Compound & Symmetry & System & Functional & Result & experiment \\
\hline
MoNbN$_{2}$ & P$\bar{6}$m2, hexagonal & - & PBE & lattice parameter along the a axis 2.958 angstrom; cell parameter along the c axis 5.505 angstrom & - \\
Al$_{2}$Ga$_{4}$P$_{3}$As$_{3}$ & P1, triclinic & - & r²SCAN & lattice parameter along the a axis 6.815 angstrom; lattice parameter b 6.815 angstrom; cell parameter along the c axis 6.818 angstrom & - \\
InGaS$_{2}$ & R3m, rhombohedral & tin-for-gallium substitution ($\mathrm{Sn_{Ga}}$), 1 out of 7 & PBE+D3(BJ) & lattice parameter along the a axis 3.776 angstrom; cell parameter along the c axis 23.60 angstrom; average of the 4 shortest interatomic distances from the doping site 2.691 angstrom; ΔV/V (per-atom volumes) 2.632 % & - \\
MgZn3O4 & P3m1 & Sn substituting for Zn (site 1 of 6), 16.7% Sn & PBEsol & lattice parameter along the a axis 3.272 angstrom; cell parameter along the c axis 21.61 angstrom; average of the 4 shortest interatomic distances from the doping site 2.310 angstrom; ΔV/V (per-atom volumes) 5.556 % & - \\
Sr3P4 & Cc & Ge substituting for P (8-fold site), 1 in 16 & PBEsol & lattice parameter along the a axis 5.803 angstrom; lattice parameter b 17.23 angstrom; cell parameter along the c axis 7.679 angstrom; average of the 2 shortest interatomic distances from the doping site 2.369 angstrom; ΔV/V (per-atom volumes) 1.219 % & - \\
In$_{2}$GaAs$_{3}$ & I$\bar{4}$m2, tetragonal & phosphorus-for-arsenic substitution ($\mathrm{P_{As}}$) (next to 2 Ga and 2 In), 1 out of 15 & PBEsol & lattice parameter along the a axis 4.185 angstrom; cell parameter along the c axis 17.90 angstrom; average of the 4 shortest interatomic distances from the doping site 2.483 angstrom; ΔV/V (per-atom volumes) -0.785 % & - \\
L10 AuCu & P4/mmm, tetragonal & - & PBE & lattice parameter along the a axis 2.891 angstrom; cell parameter along the c axis 3.631 angstrom & a = 2.8, c = 3.67 Å (X-ray diffraction) \\
SnSiGe$_{2}$ & R3m, rhombohedral & indium-for-silicon substitution ($\mathrm{In_{Si}}$), 1 out of 7 & PBE & lattice parameter along the a axis 4.192 angstrom; cell parameter along the c axis 20.71 angstrom; average of the 4 shortest interatomic distances from the doping site 2.662 angstrom; ΔV/V (per-atom volumes) 1.658 % & - \\
VFe$_{2}$Al & Immm, orthorhombic & zinc-for-iron substitution ($\mathrm{Zn_{Fe}}$), +2% equibiaxial strain parallel to (110), Zn doping level 25% & PBE & lattice parameter along the a axis 4.072 angstrom; lattice parameter b 4.125 angstrom; cell parameter along the c axis 5.833 angstrom; average of the 8 shortest interatomic distances from the doping site 2.541 angstrom; ΔV/V (per-atom volumes) 2.532 % & - \\
ZnPbNP & P3m1, trigonal & - & PBEsol & lattice parameter along the a axis 3.770 angstrom; cell parameter along the c axis 6.109 angstrom; mass density 7.015 g/cm^3; mean NN distance 2.162 angstrom; shortest nearest-neighbor distance 2.025 angstrom & - \\
perovskite MgGeO$_{3}$ & - & - & PBEsol & lattice parameter along the a axis 5.157 angstrom; lattice parameter b 7.257 angstrom; cell parameter along the c axis 4.974 angstrom; mass density 5.171 g/cm^3; mean NN distance 1.931 angstrom; shortest nearest-neighbor distance 1.893 angstrom & MgGeO3 (ilmenite, R-3): density = 4.97 g/cm³ \\
Bi$_{2}$OS$_{2}$ & - & two-dimensional crystal & r²SCAN & lattice parameter along the a axis 3.950 angstrom; out-of-plane distance between the outermost atoms 11.11 angstrom & - \\
BaSrTi$_{2}$O$_{6}$ & R3m, rhombohedral & bismuth-for-titanium substitution ($\mathrm{Bi_{Ti}}$) (site 2 of 2), 1 out of 8 & PBEsol & lattice parameter along the a axis 5.657 angstrom; cell parameter along the c axis 13.90 angstrom; average of the 6 shortest interatomic distances from the doping site 2.143 angstrom; ΔV/V (per-atom volumes) 4.829 % & - \\
Fe$_{6}$Co$_{5}$Ni & Pmmm, orthorhombic & - & PBE & lattice parameter along the a axis 2.855 angstrom; lattice parameter b 5.692 angstrom; cell parameter along the c axis 8.508 angstrom & - \\
TiP$_{2}$S$_{6}$ & Fdd2, orthorhombic & - & PBEsol & lattice parameter along the a axis 7.814 angstrom; lattice parameter b 11.29 angstrom; cell parameter along the c axis 21.00 angstrom & a = 7.44, b = 10.842, c = 21.535 Å (diffraction, on the paper's own axes) \\
Zn$_{5}$S$_{4}$Se & R3m, rhombohedral & lithium-for-zinc substitution ($\mathrm{Li_{Zn}}$) (site 2 of 5), doped with 5% lithium & PBE & lattice parameter along the a axis 3.864 angstrom; cell parameter along the c axis 47.94 angstrom; average of the 4 shortest interatomic distances from the doping site 2.422 angstrom; ΔV/V (per-atom volumes) -0.436 % & - \\
SnGeO$_{4}$ & Pmn2$_{1}$, orthorhombic & - & PBEsol & lattice parameter along the a axis 3.066 angstrom; lattice parameter b 9.233 angstrom; cell parameter along the c axis 4.575 angstrom & - \\
PdGa$_{5}$ & I4/mcm, tetragonal & zinc-for-gallium substitution ($\mathrm{Zn_{Ga}}$) (2-fold site), 1 out of 20 & r²SCAN & lattice parameter along the a axis 6.395 angstrom; cell parameter along the c axis 9.957 angstrom; average of the 2 shortest interatomic distances from the doping site 2.511 angstrom; ΔV/V (per-atom volumes) -0.665 % & - \\
In$_{2}$GaSb$_{3}$ & P3m1, trigonal & silicon-for-indium substitution ($\mathrm{Si_{In}}$) (site 2 of 4), doped with 25% silicon & PBE & lattice parameter along the a axis 4.576 angstrom; cell parameter along the c axis 21.83 angstrom; average of the 4 shortest interatomic distances from the doping site 2.689 angstrom; ΔV/V (per-atom volumes) -3.144 % & - \\
1T-SnSSe & - & - & PBE+D3(BJ) & lattice parameter along the a axis 3.749 angstrom; cell parameter along the c axis 5.898 angstrom; mass density 5.315 g/cm^3; mean NN distance 2.640 angstrom; avg. interlayer spacing 5.898 angstrom & - \\
SrHfRu$_{2}$Si$_{2}$ & P4mm, tetragonal & - & PBE & lattice parameter along the a axis 4.153 angstrom; cell parameter along the c axis 7.148 angstrom & - \\
Ge3Sn3N8 & C2 & Sb substituting for Ge (site 1 of 2), 1 in 6 & PBEsol & lattice parameter along the a axis 10.16 angstrom; lattice parameter b 7.198 angstrom; cell parameter along the c axis 7.071 angstrom; average of the 4 shortest interatomic distances from the doping site 2.027 angstrom; ΔV/V (per-atom volumes) 3.619 % & - \\
W$_{5}$Mo & Cmmm, orthorhombic & tantalum-for-tungsten substitution ($\mathrm{Ta_{W}}$) (site 2 of 3), doped with 10% tantalum & PBE & lattice parameter along the a axis 3.192 angstrom; lattice parameter b 4.514 angstrom; cell parameter along the c axis 13.53 angstrom; average of the 8 shortest interatomic distances from the doping site 2.784 angstrom; ΔV/V (per-atom volumes) 0.883 % & - \\
TiNbC$_{2}$ & R$\bar{3}$m, rhombohedral & - & PBEsol & lattice parameter along the a axis 3.095 angstrom; cell parameter along the c axis 15.12 angstrom; mass density 6.542 g/cm^3; mean NN distance 2.178 angstrom; shortest nearest-neighbor distance 2.169 angstrom & - \\
AuCu$_{3}$Sn$_{4}$ & C2/m, monoclinic & - & PBE & lattice parameter along the a axis 12.75 angstrom; lattice parameter b 4.268 angstrom; cell parameter along the c axis 7.364 angstrom; mass density 8.747 g/cm^3; mean NN distance 2.639 angstrom; angle β between the conventional lattice vectors a and c 125.2 degrees & - \\
Mg$_{2}$GeSiN$_{4}$ & Pc, monoclinic & - & PBE & lattice parameter along the a axis 5.125 angstrom; lattice parameter b 6.583 angstrom; cell parameter along the c axis 5.421 angstrom & - \\
cubic SrTiO$_{3}$ & - & - & PBEsol & lattice parameter along the a axis 3.891 angstrom; mass density 5.172 g/cm^3; mean NN distance 2.107 angstrom; mean Sr–neighbor distance (12 nearest neighbors) 2.751 angstrom & a = 3.905 Å (cubic perovskite, bulk), density = 5.13 g/cm³ (synthetic) \\
Ge3Si5 & R3m & Ga substituting for Si (site 2 of 5), 1 in 20 & PBEsol & lattice parameter along the a axis 3.901 angstrom; cell parameter along the c axis 38.35 angstrom; average of the 4 shortest interatomic distances from the doping site 2.388 angstrom; ΔV/V (per-atom volumes) 0.415 % & - \\
wurtzite CdS & P6$_{3}$mc, hexagonal & gold-for-cadmium substitution ($\mathrm{Au_{Cd}}$), 1 out of 18 & r²SCAN & lattice parameter along the a axis 4.139 angstrom; cell parameter along the c axis 6.768 angstrom; average of the 4 shortest interatomic distances from the doping site 2.522 angstrom; ΔV/V (per-atom volumes) -0.783 % & - \\
NbCr$_{3}$C$_{4}$ & C2/m, monoclinic & - & PBE & lattice parameter along the a axis 9.754 angstrom; lattice parameter b 3.018 angstrom; cell parameter along the c axis 5.210 angstrom; mass density 6.539 g/cm^3; mean NN distance 2.004 angstrom; angle β between the conventional lattice vectors a and c 100.5 degrees & - \\
Mg18Te17S & R3m & - & r²SCAN & lattice parameter along the a axis 13.62 angstrom; cell parameter along the c axis 22.18 angstrom & - \\
Au$_{4}$In$_{7}$Sn & P$\bar{4}$3m, cubic & lead-for-indium substitution ($\mathrm{Pb_{In}}$) (site 1 of 3), 1 out of 14 & PBE & lattice parameter along the a axis 6.737 angstrom; average of the 4 shortest interatomic distances from the doping site 2.980 angstrom; ΔV/V (per-atom volumes) 1.347 % & - \\